Ni$_{5}$B$_{2}$(11$\bar{3}$) (No. 15), spin polarisation off
functional: r2SCAN
E$_{surf}$: 2.65 J/m^2

K2MnO3 (Cmcm)
functional: r2SCAN
theoretical E$_{g}$: 1.29 eV

Ta$_{2}$P$_{4}$O$_{15}$ (No. 4)
functional: an optimally tuned hybrid (PBE-based, with a spin-orbit correction)
excess of the minimum direct energy gap over E$_{g}$ as predicted by the optimally tuned hybrid: 0.02 eV

PbGe$_{7}$(110) (No. 215)
functional: LDA
electron work function: 4.61 eV

Pb$_{3}$GeO$_{5}$ (No. 4), $\mathrm{V_{O}}^{0}$ defect
functional: r2SCAN+rVV10
change in net spin moment caused by a single vacancy: 0.00 μB

Bi2Mo3O12 (P21/c), Ga on Bi's site
functional: the study of a defect (r2SCAN, against HSE06's band edges)
ΔH$_{f}$ of the defect at E$_{F}$ = E$_{VBM}$ + E$_{g}$/2 in its most favorable growth limit: 1.44 eV

Heusler ScNi$_{2}$Al(111), spin polarisation off
functional: r2SCAN
E$_{surf}$: 1.86 J/m^2

Zr$_{6}$O(10$\bar{1}$0) (No. 162)
functional: r2SCAN
electron work function: 3.04 eV

Hf$_{2}$Cr$_{2}$C$_{3}$(31$\bar{1}$) (No. 12), spin polarisation off
functional: r2SCAN
electron work function: 3.88 eV

L12 MnNi$_{3}$
functional: r2SCAN
elongation ratio of the Wulff shape: 1
Wulff shape flatness: 1
percentage area of the main crystallographic form in the equilibrium habit: 50 %
weighted surface energy of the Wulff shape: 2.339 J/m^2
formation energy of a 5-nanometer particle: 0.002 eV atom⁻¹
degree of sphericity of the equilibrium crystal habit: 0.96

La$_{3}$Pd$_{5}$Si(120) (No. 74)
functional: r2SCAN
E$_{surf}$: 1.06 J/m^2

LaFe$_{2}$Si$_{2}$(001) (No. 139)
functional: r2SCAN
E$_{surf}$: 1.42 J/m^2

TiTc$_{2}$Sb (No. 225)
functional: PBEsol
magnetic moment: 0.00 μ_B/atom

LiLaCuGe$_{2}$ (No. 119)
functional: r2SCAN
K$_{0}$: 77 GPa

GdB3O6 (C2/c)
functional: r2SCAN
cell volume per atom: 9.8 Å³/atom
measured: volume = 9.81 Å³/atom (diffraction)

Au$_{3}$Ga(NO$_{2}$)$_{4}$(NO$_{3}$)$_{16}$(010) (No. 2)
functional: r2SCAN+rVV10
E$_{surf}$: 0.24 J/m^2

Hf$_{4}$NbC$_{5}$ (No. 166)
functional: PBEsol
K$_{0}$: 263 GPa

Ti$_{7}$ReCo$_{16}$Ge$_{8}$ (No. 225)
functional: r2SCAN
K$_{0}$: 204 GPa

Cu3Ga3Te4Se2 (C2), neutral Cu vacancy
functional: r2SCAN+rVV10
change in net spin moment caused by a single vacancy: 0.00 μB

YRh3P (I4mm), (112) surface
functional: the study of adsorption in HSE06+D4 (starting from r2SCAN's structures)
HSE06+D4 adsorption energy of hydrogen: -0.96 eV

Pb$_{3}$Se$_{4}$(11$\bar{2}$6) (No. 166)
functional: r2SCAN+rVV10
electron work function: 4.76 eV

β-diarsenic tritelluride (No. 166)
functional: r2SCAN+D4
energy cost of exfoliation per unit area (ΔE$_{exf}$): 18.4 meV/Å^2
monolayer ionization potential: 4.981 eV
total magnetic moment per area of an isolated single layer: 0 μB per nm²
theoretical offset of the lowest direct gap above the band gap E$_{g}$ in a free-standing single layer: 0.08 eV
theoretical E$_{g}$(monolayer) − E$_{g}$(bulk): 0.39 eV

zinc-blende beryllium telluride
functional: derived from HSE06, and from the study of doping limits (r2SCAN, against HSE06's band edges)
separation of the n-type and p-type Fermi-level pinning energies: 3.01 eV

ordered Cd$_{0.75}$Zn$_{0.25}$S(102) (No. 121)
functional: r2SCAN
remark: on (102), nearest to Cd and S
dissociative adsorption barrier of gas-phase H$_{2}$ (r2SCAN): 1.05 eV
energy barrier for H$_{2}$ dissociation from the molecularly adsorbed state (r²SCAN): 1.12 eV
r2SCAN transition-state energy for H$_{2}$ dissociation: 1.05 eV
r2SCAN dissociative adsorption energy of H$_{2}$ (adjacent fragments): 0.78 eV